First-principles data

compound & symmetry & case & functional & calculated E_g [eV] & experimental value \\
\hline
K₂PtC₂ & P3̄m1 & (112̄0)-oriented surface, 7.6-Å-thick slab & GGA-PBEsol & 0.34 & - \\
B1 KF & - & - & B3LYP & 8.49 & optical gap = 9.8 eV (lowest absorption peak) \\
CuPt-ordered In2PAs & R3m & (11-20) surface, 4.2 Å film & HSE06 & 2.35 & - \\
NbN & I4₁md & (110)-oriented surface, 4.1-Å-thick slab & HSE06 & 0.00 & bulk NbN (phase not stated): band gap = 0 eV (a metal, no gap) \\
KNa₂Cl₃ & Immm & (010)-oriented surface, 11.8-Å-thick slab & WC & 5.20 & - \\
SnPtS₂Se₂ & Pm & ultrathin sheet, 2 monolayers & HSE06@PBE & 1.52 & - \\
SrHfO₃ & Pnma & (100)-oriented surface, 11.6-Å-thick slab & r²SCANh & 4.99 & SrHfO3 (Pnma): band gap = 6.1 eV (film, spectroscopic ellipsometry) \\
TaP & Fdd2 & - & GGA-PBE & 0.00 & TaP (I41md): band gap = 0 eV (metallic, no gap) \\